| Formula | Symmetry | System | experiment | Theory | Remark | E_form [eV atom⁻¹] |
|---|---|---|---|---|---|---|
| Nb2AsP | Cm | - | - | LDA | doubtful: it includes the strain energy of another functional's geometry | -0.91 |
| WNbSi₄ | No. 12 | - | - | SevenNet-l3i5 (machine-learned potential) | - | -0.44 |
| monoclinic YLiO₂ | - | - | - | SevenNet-0 (machine-learned potential) | - | -2.94 |
| LaGa2 | Imma | - | LaGa2 (P6/mmm): formation enthalpy = -0.7172 eV/atom (298 K, direct synthesis calorimetry) | vdW-DF-C09 | - | -0.67 |
| GaAlSc₄YN₇ | No. 8 | - | - | PBEsol | - | -1.59 |
| Ag₃Fe | No. 221 | - | - | LDA | not the ground state; doubtful: it includes the strain energy of another functional's geometry | 0.44 |
| BiInAuCo | No. 31 | - | - | PBEsol | - | 0.09 |
| cadmium orthosilicate | No. 227 | - | - | PBEsol | - | -1.79 |
| Rb2CdI2Cl2 | I4/mmm | - | - | PBE+D3(BJ) | - | -1.57 |
| WNbTe₃S | - | freestanding sheet | - | SevenNet-0 (machine-learned potential) | - | -0.50 |
| Sn₂Ca₂SiGeO₁₀ | No. 5 | - | - | LDA | - | -2.57 |
| ordered Zr₀.₅Ti₀.₅Se₂ | No. 10 | - | - | PET-MAD-S 1.6 (machine-learned potential) | doubtful: it includes the strain energy of another functional's geometry | -1.39 |
| Al₆As₂PSb₃ | No. 157 | - | - | PBEsol | - | -0.24 |
| Ta₂SrBaN₂O₄ | No. 121 | - | - | PBE | - | -2.41 |
| TaW3Mo | Fmm2 | - | - | r²SCAN | - | -0.05 |
| Zn12SeSTe10 | P1 | - | - | PBEsol | - | -0.44 |